HSE06 predicts that RhTaO$_4$ (001) in P2/c (film thickness 10.2 Å) has a calculated band gap of 1.94 eV. r2SCAN gives PbVAsO$_6$ (11$\bar{2}$0) in P312 (film thickness 7.5 Å) a surface energy of 0.47 J/m2. HSE06 gives Ge substituting for Ga (site 2 of 3) in MgLa2Zn3Ga4 in C222 (1 in 12) a density of states within about 0.4 eV of the Fermi level of 0.265 states/eV per atom. HSE06 gives a neutral vacant N site (Va$_{N}$) in a sheet of GaBNP (32-atom simulation cell) (remark: doubtful) an electron affinity of 3.56 eV. r2SCAN predicts that CeCoGe3 in I4mm has a volume of 17.8 Å³/atom. As measured, it has a volume of 18.34 Å³/atom (diffraction). PET-MAD-S 1.6 (machine-learned potential) predicts that lead chromate in I4$_1$/a has an elastic constant C11 of 98.26 GPa, an elastic constant C12 of 62.53 GPa, an elastic constant C13 of 48.46 GPa, an elastic constant C33 of 96.80 GPa, an elastic constant C44 of 24.95 GPa and a highest zone-centre vibration of the computed cell of 848.9 cm⁻¹. r2SCAN gives SiGe (010) in P2$_1$/m (5.9 Å slab, dangling bonds saturated with H) an ionization energy of 4.84 eV. PBEsol gives a neutral Zn vacancy (7-fold site) in Ca3RhZn3 in P-1 (28-atom cell) a density of states within about 0.4 eV of the Fermi level of 0.607 states/eV per atom. r2SCAN+rVV10 gives Ti substituting for Al in delafossite CuAlO2 in R-3m (1 in 16) (remark: doubtful: the run may have ended in a false, metastable or unconverged electronic or spin state) a largest spin moment on one atom of 0.732 μB. PBEsol predicts that a neutral Rh-on-Pd antisite in Y4Rh3Pd in P4/mmm (32-atom cell, from the pure elements) has a defect formation energy of 0.16 eV. HSE06 predicts that Cs$_2$RbMnO$_4$ in Imm2 has a calculated band gap of 3.63 eV. LDA gives a Sr-on-Ca substitution (Sr$_{Ca}$) (site 1 of 2) in Ca$_2$RuAgO$_6$ in R3 (sublattice concentration 1/14) a net spin moment of the cell of 6.999 μB and a largest spin moment on one atom of 0.876 μB. PBEsol gives a Ge-on-Sn substitution (Ge$_{Sn}$) in AuIn$_3$SnSb in Pmm2 (sublattice concentration 1/4) a density of states within about 0.4 eV of the Fermi level of 0.478 states/eV per atom. PBEsol gives a neutral Pt-on-Au antisite in Sc3Pt2Au in P4/mmm (24-atom cell) a density of states within about 0.4 eV of the Fermi level of 0.657 states/eV per atom. GFN1-xTB (tight binding) gives InGaP2 in Cmmm a volume of 25.4 Å³/atom. r2SCAN predicts that a neutral Sc-on-Sr antisite defect (Sc$_{Sr}$) in BaSr$_2$Sc$_2$O$_6$ in I4/mmm (33-atom simulation cell) has a largest shift of a host atom of 0.819 Å. PBEsol predicts that As substituting for Te (site 3 of 5) in triclinic IrTe2 in P-1 (1 in 30) has a density of states within about 0.4 eV of the Fermi level of 0.427 states/eV per atom. HSE06 gives calcium metagermanate (11$\bar{2}$0) in R$\bar{3}$ (film thickness 7.7 Å) a calculated band gap of 4.37 eV. LDA predicts that UAg2Tl2Se4 in C2/m has a net moment of 0.22 μB/atom. vdW-DF gives Hf substituting for Ti (site 3 of 5) in Ti5V3Al2N6 in P3m1 (20% Hf) a density of states within about 0.4 eV of the Fermi level of 0.528 states/eV per atom. HISS gives a Ge-on-In substitution (Ge$_{In}$) in La$_2$InBi$_5$ in Cmmm (sublattice concentration 1/4) a density of states within about 0.4 eV of the Fermi level of 0.450 states/eV per atom. optPBE-vdW gives a Hg-on-Al substitution (Hg$_{Al}$) (next to 6 Al and 6 Co) in Co$_3$CuAl$_3$ in R3m (dopant: Hg, 16.7%) a density of states within about 0.4 eV of the Fermi level of 0.793 states/eV per atom and a largest spin moment on one atom of 1.660 μB. LDA predicts that Ga$_4$Al$_3$P$_3$Sb$_4$ in R3m (remark: doubtful: it includes the strain energy of another functional's geometry) has an energy of formation of -0.19 eV/atom. r2SCAN predicts that Zr substituting for Ti (site 4 of 4) in Hf2Ti4NbN7 in I4mm (12.5% Zr) has a density of states within about 0.4 eV of the Fermi level of 0.388 states/eV per atom. HSE06 predicts that AgCrTe$_2$ (11$\bar{2}$0) in R$\bar{3}$m (film thickness 7.9 Å) has an ionization energy of 5.40 eV. r2SCAN+SOC predicts that the (11-20) surface of Cs4BeP2 in R-3m (6.0 Å film) has an electron affinity of 0.76 eV. WC predicts that FeCoNi$_3$ in Cm (remark: doubtful: it includes the strain energy of another functional's geometry) has an energy of mixing from Fe2Ni3 and Co2Ni3 in the C2/m structure of -11.37 meV/atom. r2SCAN+rVV10 predicts that Mo substituting for Te (site 3 of 5) in In7Te10 in R32 (1 in 20) has a net spin moment of the cell of 4 μB and a largest spin moment on one atom of 3.479 μB. Stillinger-Weber (force field) gives CdZn$_3$S$_4$ (100) in Pmn2$_1$ (film thickness 9.6 Å) a surface energy of 1.09 J/m2. PET-OMat-S (machine-learned potential) gives a neutral S vacancy (site 5 of 5) in W3MoS5Te3 in Pm (24-atom cell, from the pure elements) (remark: doubtful: it includes the strain energy of another functional's geometry) a defect formation energy of 3.19 eV. HSE06 predicts that K$_4$BaU$_3$O$_{12}$ in Im$\bar{3}$m has a calculated widest gap near the Fermi level of 3.924 eV and a calculated gap between filled and empty levels of 3.924 eV. PBEsol predicts that LiPrGe in P$\bar{6}$2m has a volume of 21.2 Å³/atom.